First-principles data

We ran HISS on substitutional vanadium on the niobium site in monoclinic wolframite ScNbO4 (1 in 8) and found that its calculated largest gap near E_F is 4.836 eV and its calculated energy separation between the highest filled and lowest empty states is 4.836 eV. Experimentally, undoped ScNbO4 (monoclinic wolframite-type, P2/c) has a band gap of 4.8 eV (powder, UV-vis diffuse reflectance).